DFT results

BaAl2S2Se2 (Cccm), P substituting for S, 1 in 8 by HSE06 -> calculated largest energy gap near the Fermi level 2.205 eV, calculated energy gap between occupied and unoccupied states 1.330 eV, net spin magnetic moment per cell 1 Bohr magnetons, maximum atom-resolved spin moment 0.433 Bohr magnetons
In3As2Sb (Pmm2, orthorhombic) by HSE06 (remark: doubtful: the k-mesh, or the interpolation on it, may be too coarse) -> calculated largest energy gap near the Fermi level 0.268 eV, calculated energy gap between occupied and unoccupied states 0.268 eV
SrCa2ZnO4 (Cmcm, orthorhombic) by HSE06 -> calculated largest energy gap near the Fermi level 4.613 eV, calculated energy gap between occupied and unoccupied states 4.613 eV
HfSe3 (P21/m, monoclinic), Lu_Hf center, 1-in-8 replacement by TASK -> calculated largest energy gap near the Fermi level 0.830 eV, calculated energy gap between occupied and unoccupied states 0.000 eV; vs experimental value: undoped HfSe3 (ZrSe3 type, P21/m): optical gap 1.02 eV (diffuse reflectance spectroscopy)
TeO3 (P6322, hexagonal), Ta_Te center, 1-in-12 replacement by LDA -> calculated largest energy gap near the Fermi level 0.490 eV, calculated energy gap between occupied and unoccupied states 0.000 eV; vs experimental value: undoped TeO3 (VF3-type rhombohedral (phase I, beta-TeO3), R-3c): band gap 3.25 eV (powder)
SrGeP2O8 (C2/c, monoclinic) by HSE06 -> calculated largest energy gap near the Fermi level 6.516 eV, calculated energy gap between occupied and unoccupied states 6.516 eV
GeS2 (P42/nmc, tetragonal), Be_Ge center, 1-in-8 replacement by HSE06+D3(BJ) -> calculated largest energy gap near the Fermi level 2.162 eV, calculated energy gap between occupied and unoccupied states 0.000 eV; vs experimental value: undoped GeS2 (amorphous): optical gap 3.07 eV
Cs3H2Br (P-3m1, trigonal) by HSE06 -> calculated largest energy gap near the Fermi level 3.656 eV, calculated energy gap between occupied and unoccupied states 3.656 eV
Si5C3 (I-42m), neutral C vacancy (site 1 of 2), 40-atom cell by HSE06 -> calculated largest energy gap near the Fermi level 0.454 eV, calculated energy gap between occupied and unoccupied states 0.000 eV, net spin magnetic moment per cell 2 Bohr magnetons, maximum atom-resolved spin moment 0.116 Bohr magnetons
InGa3AlN5 (Imm2, orthorhombic), neutral Vac_N center (site 1 of 5), 50-atom supercell by PBEsol -> calculated largest energy gap near the Fermi level 1.703 eV, calculated energy gap between occupied and unoccupied states 0.000 eV
MgCu2SiS3Se (Cm, monoclinic), As_S center (site 2 of 2), 1-in-12 replacement by HSE06 -> calculated largest energy gap near the Fermi level 2.038 eV, calculated energy gap between occupied and unoccupied states 0.000 eV
n = 2 Ruddlesden–Popper Sr3Ti2O7, Br_O center (site 2 of 3), 1-in-14 replacement by r²SCAN-L -> calculated largest energy gap near the Fermi level 2.454 eV, calculated energy gap between occupied and unoccupied states 0.000 eV; vs experimental value: undoped Sr3Ti2O7 (layered perovskite, I4/mmm): band gap 3.2 eV
Ba4Ta2O9 (P63/m), Mg substituting for Ba (site 2 of 3), 1 in 8 by evGW0@r²SCAN -> calculated largest energy gap near the Fermi level 5.734 eV, calculated energy gap between occupied and unoccupied states 5.734 eV
Mg2GeO4 (Fd-3m, cubic), Si_O center, 1-in-32 replacement by HSE06 -> calculated largest energy gap near the Fermi level 1.626 eV, calculated energy gap between occupied and unoccupied states 1.626 eV, net spin magnetic moment per cell 2 Bohr magnetons, maximum atom-resolved spin moment 0.590 Bohr magnetons; vs experimental value: Mg2GeO4 (spinel, Fd-3m): optical gap 5.1 eV (film, spectroscopic ellipsometry)
AuGaTe2 (P1, triclinic) by optPBE-vdW -> calculated largest energy gap near the Fermi level 0.344 eV, calculated energy gap between occupied and unoccupied states 0.344 eV
pyrite-type GeN2 (Pa-3, cubic), W_Ge center, 1-in-8 replacement by HSE06 -> calculated largest energy gap near the Fermi level 1.206 eV, calculated energy gap between occupied and unoccupied states 1.206 eV, net spin magnetic moment per cell 2 Bohr magnetons, maximum atom-resolved spin moment 1.113 Bohr magnetons
wurtzite AlN (P63mc), Ni substituting for Al, 1 in 36 by HSE06 -> calculated largest energy gap near the Fermi level 2.833 eV, calculated energy gap between occupied and unoccupied states 2.833 eV, net spin magnetic moment per cell 3 Bohr magnetons, maximum atom-resolved spin moment 1.902 Bohr magnetons; vs experimental value: undoped AlN (P63mc): band gap 6.1 eV (direct)
MgZn2O3 (I4/mmm, tetragonal), Hg_Zn center, 1-in-10 replacement by HSE06 -> calculated largest energy gap near the Fermi level 2.433 eV, calculated energy gap between occupied and unoccupied states 2.433 eV; vs experimental value: MgZn2O3 (alloy, P63mc): band gap 3.99 eV (film, optical transmission)
Pb5SSe3Te (Cm, monoclinic), neutral Vac_Pb center (next to 2 S, 3 Se and 1 Te), 30-atom supercell by r²SCAN+rVV10 -> calculated largest energy gap near the Fermi level 0.961 eV, calculated energy gap between occupied and unoccupied states 0.000 eV
Hf3S5Te (P31m, trigonal) by r²SCAN+D3(BJ)-ATM -> calculated largest energy gap near the Fermi level 1.112 eV, calculated energy gap between occupied and unoccupied states 1.112 eV
In4PAs2Sb (P1, triclinic), Si_P center, 1-in-4 replacement by HSE06 -> calculated largest energy gap near the Fermi level 0.226 eV, calculated energy gap between occupied and unoccupied states 0.000 eV
Ba3YSb3 (C2/c, monoclinic) by r2SCAN -> calculated largest energy gap near the Fermi level 0.573 eV, calculated energy gap between occupied and unoccupied states 0.573 eV
Pb2CdS3 (Immm, orthorhombic) by mBJ -> calculated largest energy gap near the Fermi level 1.476 eV, calculated energy gap between occupied and unoccupied states 1.476 eV
chalcopyrite AgAlS2 (I-42d, tetragonal) by HSE06 -> calculated largest energy gap near the Fermi level 3.193 eV, calculated energy gap between occupied and unoccupied states 3.193 eV; vs experimental value: band gap 3.13 eV (single crystal, room-temperature gap)
InAl3P2As2 (Amm2, orthorhombic), neutral Vac_Al center (site 1 of 2), 32-atom supercell by DD-RSH-CAM (remark: doubtful: the run may have ended in a false, metastable or unconverged electronic or spin state) -> calculated largest energy gap near the Fermi level 0.437 eV, calculated energy gap between occupied and unoccupied states 0.000 eV, net spin magnetic moment per cell 0.250 Bohr magnetons, maximum atom-resolved spin moment 0.040 Bohr magnetons
YSc2AlN4 (Cmmm, orthorhombic), neutral Vac_N center (next to 1 Al, 4 Sc and 1 Y), 32-atom supercell by HSE06 (remark: doubtful: the run may have ended in a false, metastable or unconverged electronic or spin state) -> calculated largest energy gap near the Fermi level 0.479 eV, calculated energy gap between occupied and unoccupied states 0.000 eV
β-InSe (P63/mmc) by r²SCAN+rVV10 -> calculated largest energy gap near the Fermi level 0.837 eV, calculated energy gap between occupied and unoccupied states 0.837 eV; vs experimental value: band gap 1.34 eV (as the energy of the lowest free exciton, at 17 K, by optical absorption, on a single crystal)
MgCd3Zn2O6 (R3, rhombohedral), La_Mg center, 1-in-4 replacement by PBEsol -> calculated largest energy gap near the Fermi level 0.342 eV, calculated energy gap between occupied and unoccupied states 0.000 eV
chalcopyrite MgSiAs2 (I-42d), Sn substituting for Mg, 1 in 10 by PBE0-1/3 (remark: doubtful: the run may have ended in a false, metastable or unconverged electronic or spin state) -> calculated largest energy gap near the Fermi level 1.171 eV, calculated energy gap between occupied and unoccupied states 0.000 eV; vs experimental value: undoped MgSiAs2 (I-42d): band gap 1.83 eV
Mg3Cd3S5Se (Pm, monoclinic), neutral Vac_Cd center (next to 3 S and 1 Se), 24-atom supercell by r²SCAN50 (remark: doubtful: the moment doesn't fit the electron count, so bands are partly filled on this k-mesh) -> calculated largest energy gap near the Fermi level 2.027 eV, calculated energy gap between occupied and unoccupied states 0.000 eV, net spin magnetic moment per cell 1.5 Bohr magnetons, maximum atom-resolved spin moment 0.344 Bohr magnetons
K2PbZrSe4 (P2/m, monoclinic), P_Se center (6-fold site), 1-in-16 replacement by HSE06 -> calculated largest energy gap near the Fermi level 1.028 eV, calculated energy gap between occupied and unoccupied states 0.000 eV
chalcopyrite AgGaSe2 (I-42d), Ge substituting for Se, 1 in 16 by r2SCAN -> calculated largest energy gap near the Fermi level 0.527 eV, calculated energy gap between occupied and unoccupied states 0.527 eV; vs experimental value: undoped AgGaSe2 (I-42d): band gap 1.79 eV (single crystal, 80 K, optical absorption edge)